We ran r2SCAN on a neutral Si-on-N antisite ($\mathrm{Si_{N}}$) (next to 3 Si) in Ge$_3$Si$_3$N$_8$ in No. 174 (28-atom supercell) and found that its calculated max. energy gap near E$_F$ is 1.091 eV and its calculated HOMO-LUMO energy gap ΔE$_{HL}$ is 0.000 eV.

In experiments on LaAlO3 (R-3c), the band gap is 5.6 eV (single crystal, optical measurement). When the lanthanum aluminum oxide LaAlO$_3$ in No. 63 is calculated with HSE06@PBE, the calculated max. energy gap near E$_F$ is 6.192 eV and the calculated HOMO-LUMO energy gap ΔE$_{HL}$ is 6.192 eV.